Task: estimate the PW91 result for orthorhombic Co1 Mn1 Ni3 Pt3 [No. 25].
Answer: density of states within about 0.2 eV of the Fermi level 1.104 states/eV per atom, spin polarisation near the Fermi level -54.21 % and largest spin moment on one atom 3.622 μB

Task: estimate the GGA-PBEsol result for hexagonal Ag1 Au1 Pd2 Zn2 [No. 187].
Answer: density of states within about 0.2 eV of the Fermi level 0.278 states/eV per atom

Task: estimate the GGA-PBEsol result for TaSSe [P-6m2].
Answer: density of states within about 0.2 eV of the Fermi level 0.790 states/eV per atom

Q: What does GGA-PBE give for Li5InP [P4/mmm]?
A: The density of states within about 0.2 eV of the Fermi level is 0.446 states/eV per atom, the shear modulus (Hill average) is 17.02 GPa, the Young's modulus (Hill average) is 42.38 GPa, the elastic constant C11 is 63.16 GPa, the elastic constant C12 is 13.07 GPa and the elastic constant C13 is 17.71 GPa.

Q: What does GGA-PBEsol give for cubic Be2 Ti1 [No. 227] (at 9 GPa)?
A: The density of states within about 0.2 eV of the Fermi level is 0.531 states/eV per atom, the spin polarisation near the Fermi level is -3.97 % and the largest spin moment on one atom is 0.598 μB.

Task: estimate the AM05 result for tetragonal Ge1 Pd2 Si1 [No. 123].
Answer: density of states within about 0.2 eV of the Fermi level 0.429 states/eV per atom and mean Fermi velocity 6.994 10⁵ m/s

Q: What does GGA-PBE give for L10 NiCu [P4/mmm] (remark: doubtful)?
A: The density of states within about 0.2 eV of the Fermi level is 1.138 states/eV per atom.

Task: estimate the GGA-PBE result for tetragonal Co1 Fe3 [No. 123].
Answer: density of states within about 0.2 eV of the Fermi level 0.487 states/eV per atom and largest spin moment on one atom 2.669 μB

Task: estimate the GGA-PBEsol result for rhombohedral Bi2 Fe1 O6 Ru1 [No. 146] (-1% biaxial strain in the (0001) plane) (remark: doubtful).
Answer: density of states within about 0.2 eV of the Fermi level 0.676 states/eV per atom and spin polarisation near the Fermi level 24.41 %

Q: What does GGA-PBEsol give for rhombohedral Ge4 Mn3 Ru1 [No. 146] (at 4 GPa)?
A: The density of states within about 0.2 eV of the Fermi level is 0.585 states/eV per atom, the spin polarisation near the Fermi level is -15.45 % and the largest spin moment on one atom is 2.232 μB.

Q: What does r²SCAN give for Li3RuC4 [Immm]?
A: The density of states within about 0.2 eV of the Fermi level is 0.291 states/eV per atom.

Q: What does AM05 give for rhombohedral Al2 Co1 Cu1 [No. 160]?
A: The density of states within about 0.2 eV of the Fermi level is 0.796 states/eV per atom, the spin polarisation near the Fermi level is -48.10 % and the largest spin moment on one atom is 0.965 μB.

Task: estimate the LDA result for orthorhombic Co1 Ni2 Si6 [No. 71] (+2.25% biaxial strain in the (001) plane).
Answer: density of states within about 0.2 eV of the Fermi level 0.170 states/eV per atom, energy relative to the unstrained cell 13.43 meV/atom and mean in-plane stress, positive in tension 7.237 GPa

Q: What does GGA-PBE give for tetragonal Ba1 Cr1 Sb2 [No. 139] (+0.75% uniaxial strain along [001])?
A: The density of states within about 0.2 eV of the Fermi level is 0.745 states/eV per atom, the largest spin moment on one atom is 3.283 μB, the energy relative to the unstrained cell is 0.121 meV/atom and the uniaxial stress, positive in tension is 0.272 GPa.

Q: What does r²SCAN give for face-centered cubic cobalt metal?
A: The density of states within about 0.2 eV of the Fermi level is 0.647 states/eV per atom, the mean Fermi velocity is 5.379 10⁵ m/s, the spin polarisation near the Fermi level is -61.16 % and the largest spin moment on one atom is 1.894 μB.
As measured, Co (cubic close-packed (fcc), nanocrystalline, Fm-3m) has an ordered moment of 1.8 μB (film, 21.6 nm, for Co, 300 K, SQUID magnetometry).

Task: estimate the LDA result for rhombohedral Ir1 Ru1 Si4 [No. 166].
Answer: density of states within about 0.2 eV of the Fermi level 0.555 states/eV per atom